Li₈VO₆ (space group R3̄) / DFT-PBE / largest spin moment on one atom: 0.968 μB
Pb₂CuTeO₆ (space group I4/m), (001) in-plane biaxial strain of -1% / hybrid DFT (HSE06) / largest spin moment on one atom: 0.763 μB
Eu₄Ag₃InAs₄ (space group P6̄m2), at a pressure of 1 GPa / DFT (LDA) / largest spin moment on one atom: 6.560 μB
MnZnO₂ (space group P3m1), ferromagnetic (101̄1) sheets with alternating magnetization / DFT-PBEsol / largest spin moment on one atom: 4.136 μB / energy relative to the ferromagnetic start: -255.3 meV per Mn atom
CrGeTe3, sheet / DFT (r2SCAN) / largest spin moment on one atom: 2.968 μB
Pt₂Ni₅ (space group R3̄m), ferromagnetic (112̄0) sheets with alternating magnetization / DFT-PBEsol / largest spin moment on one atom: 0.005 μB / energy relative to the ferromagnetic start: 52.33 meV per Ni atom
calcite-type FeBO3 (space group R-3c) / DFT (r2SCAN) / largest spin moment on one atom: 4.140 μB; vs measured: ordered moment = 4.7 μB (for Fe, 77 K)
NiAs₂O₆ (space group P3̄1m), (0001) in-plane biaxial strain of +1% / PW91 / largest spin moment on one atom: 1.641 μB; vs measured: unstrained NiAs2O6 (P-31m): ordered moment = 2.11 μB (for Ni, neutron powder diffraction)
O'3-NaNiO₂ (space group C2/m) / LDA+U (remark: not the ground state) / largest spin moment on one atom: 0.939 μB; vs measured: ordered moment = 1 μB (monoclinic Jahn-Teller distorted layered structure, powder, for Ni, neutron diffraction)
Nb4MnSi (space group P4/mcc) / DFT-PBE / largest spin moment on one atom: 1.250 μB
EuAl4 (space group I4/mmm) / DFT-PBEsol / largest spin moment on one atom: 6.535 μB
MgNi₃Ir₄O₁₂ (space group Im3̄) / PBE+U / largest spin moment on one atom: 1.750 μB
Li2MnF6 (space group P-31m) / DFT (r2SCAN) / largest spin moment on one atom: 2.766 μB
Li2Cr3BiO8 (space group R-3m) / DFT (r2SCAN) / largest spin moment on one atom: 2.850 μB
SrFe₂P₄O₁₄ (space group P1̄), (001) in-plane biaxial strain of -3% / vdW-DF-cx (remark: not the ground state) / largest spin moment on one atom: 4.094 μB
ScNiO₃ (space group P4mm), constrained to the ScFeO₃ lattice / DFT-PBEsol / largest spin moment on one atom: 0.659 μB